hcp Tc (P63/mmc): calculated and measured properties

Melting point: calculated: PBEsol 2488 K | experiment: 2445 K (hcp); 2200 °C, or 2473 K; 2204 °C, or 2477 K
Transverse speed of sound: calculated: PBEsol 3.637 km/s; PBE 3.54 km/s; optB86b-vdW 3.55 km/s; BLYP 3.31 km/s; MS2 3.43 km/s; optB88-vdW 3.48 km/s; vdW-DF2 3.31 km/s; revTPSS 3.6 km/s; AM05 3.6 km/s; LDA 3.64 km/s; SevenNet-l3i5 (machine-learned potential) 2.203 km/s; rVV10 3.45 km/s; r2SCAN 3.39 km/s; SCAN 3.37 km/s | experiment: 3270 m/s, or 3.27 km/s (hcp, polycrystal, 298 K)
Density: calculated: PBE 11.29 g/cm³; r2SCAN 11.45 g/cm³; r²SCAN+rVV10 11.51 g/cm³; PBEsol 11.63 g/cm³ | experiment: 11.49 g/cm³ (given as specific gravity); 11.5 g/cm³ (hexagonal, 293.15 K)
Electron-phonon coupling: calculated: PBEsol 0.886 | experiment: 0.65; 0.78 (empirical, from tunnelling, Tc and specific heat)
Debye temperature: calculated: optB88-vdW 474 K; r2SCAN 465 K; rVV10 466 K; r²SCAN0 471 K; PBE0 478 K; HSE06 466 K; optB86b-vdW 486 K; MS2 472 K; PBEsol 502 K; SevenNet-l3i5 (machine-learned potential) 304.3 K; LDA 505 K; r²SCAN+D4 470 K; revPBE 464 K; PBE 483.6 K | experiment: 454 K (compiled low-temperature limit); 422 K (298 K)
Shear modulus: calculated: LDA 157 GPa; PBEsol 153.9 GPa; PBE0 139 GPa; PBE 141.4 GPa; revPBE+D3 157 GPa; optB88-vdW 136 GPa; r2SCAN 131 GPa; r²SCAN+rVV10 136 GPa; vdW-DF2 115 GPa; HSEsol 138 GPa; optB86b-vdW 144 GPa; SCAN 131 GPa; HSE06 132 GPa; rVV10 130 GPa | experiment: 123 GPa (hcp, polycrystal, 298 K)
Bulk modulus: calculated: PBE 302.2 GPa; BEEF-vdW 288 GPa; SevenNet-l3i5 (machine-learned potential) 291.8 GPa; LDA 343 GPa; RPBE 286 GPa; MACE-MPA-0 (machine-learned potential) 292.2 GPa; optB88-vdW 299 GPa; PBE0 345 GPa; PBE+D3 319 GPa; HSE06 343 GPa; BLYP 264 GPa; revTPSS 327 GPa; PBEsol 330.2 GPa; SCAN 332 GPa | experiment: 281 GPa
Resistivity at 300 K: calculated: PBEsol 13.69 μΩ cm | experiment: 18.5 μΩ cm (hcp, 298 K); 17.9 μΩ cm (273 K, electrical conductivity); 23 μΩ cm
Cohesive energy: calculated: PBE 6.91 eV/atom; r²SCAN+rVV10 6.65 eV/atom; r2SCAN 6.26 eV/atom | experiment: 648 kJ/mol, or 6.72 eV per atom (standard atomization enthalpy)
Lattice constant a: calculated: HSE06 2.719 Å; MS2 2.726 Å; B3LYP 2.763 Å; LDA 2.71 Å; r2SCAN 2.736 Å; revPBE+D3 2.718 Å; PBEsol 2.722 Å; rev-vdW-DF2 2.74 Å; PBE 2.75 Å; HSEsol 2.704 Å; vdW-DF-cx 2.729 Å; r²SCAN+D4 2.731 Å; RPBE 2.764 Å; PBE0 2.722 Å | experiment: 2.735 Å (hcp)